First-principles data

- TaVCSi [R3m, #160], at 15 GPa: DFT-PBEsol calculated electronic band gap 0.00 eV
- InGa2AlO6 [R3, #146], -0.5% biaxial strain in the (0001) plane: PBE+D3(BJ) calculated electronic band gap 2.51 eV
- Mn2SnS4 [Cmmm, #65], -1.2% biaxial strain in the (001) plane: DFT-r2SCAN calculated electronic band gap 0.23 eV
- BaPb3 [R-3m, #166], +2% uniaxial strain along [0001]: DFT-PBE calculated electronic band gap 0.00 eV; vs observed: unstrained BaPb3 (R-3m): band gap 0 eV (a metal, no gap)